DFT results

Q: What does PET-MAD-S 1.6 (machine-learned potential) give for F1 H2 Y1 (P4/mmm) (remark: without LO-TO splitting)?
A: The top zone-centre optical mode is 1383 cm^-1.

Task: estimate the PET-MAD-S 1.6+D3(BJ) (machine-learned potential) result for Se1 Te1 Zn2 (P-4m2) ([110] axis strained uniaxially by +1%) (remark: without LO-TO splitting).
Answer: top zone-centre optical mode 202 cm^-1

Task: estimate the PET-OMat-S (machine-learned potential) result for AlB2-type yttrium diboride (P6/mmm) (ε<sub>biax</sub> = +2.4% in the (0001) plane, all other strains zero) (remark: without LO-TO splitting).
Answer: top zone-centre optical mode 552 cm^-1

Q: What does DFT-r2SCAN give for scandium nitride (P6<sub>3</sub>mc) (lattice fixed to that of InN) (remark: without LO-TO splitting)?
A: The top zone-centre optical mode is 537 cm^-1.
Experimentally, ScN (Fm-3m) has a highest zone-centre phonon of 340.7 cm⁻¹ (film, spectroscopic ellipsometry).

Q: What does DFT-PBE give for Pd3 Ru1 (Pm-3m) (remark: without LO-TO splitting)?
A: The top zone-centre optical mode is 212 cm^-1.

Task: estimate the SevenNet-l3i5 (machine-learned potential) result for IrPt3Si4 (Pm) (remark: without LO-TO splitting).
Answer: top zone-centre optical mode 383 cm^-1

Q: What does SevenNet-l3i5 (machine-learned potential) give for Hf2 O10 Sn3 (R-3m) (remark: without LO-TO splitting)?
A: The top zone-centre optical mode is 564 cm^-1.

Task: estimate the DFT-PBEsol result for Bi1 K1 Mg1 (P4/nmm) (remark: without LO-TO splitting).
Answer: top zone-centre optical mode 249 cm^-1

Task: estimate the PET-MAD-S 1.6 (machine-learned potential) result for Cd2 Hg1 Mg2 Se5 (P3m1) (remark: without LO-TO splitting).
Answer: top zone-centre optical mode 313 cm^-1

Q: What does RPBE give for diamond-cubic tin (at a pressure of 1.5 GPa) (remark: without LO-TO splitting)?
A: The top zone-centre optical mode is 179 cm^-1.
In the lab, Sn (diamond cubic (alpha-Sn), Fd-3m) shows a highest zone-centre phonon of 198 cm⁻¹ (film, 300 K, Raman spectroscopy).

Q: What does vdW-DF-cx give for Mo1 N2 Zr1 (P-6m2) (-0.5% biaxial strain parallel to (0001)) (remark: without LO-TO splitting)?
A: The top zone-centre optical mode is 639 cm^-1.

Q: What does DFT-PBEsol give for Al1 Ga1 In2 O6 (P-6m2) ([0001] axis strained uniaxially by +2.25%) (remark: without LO-TO splitting)?
A: The top zone-centre optical mode is 679 cm^-1.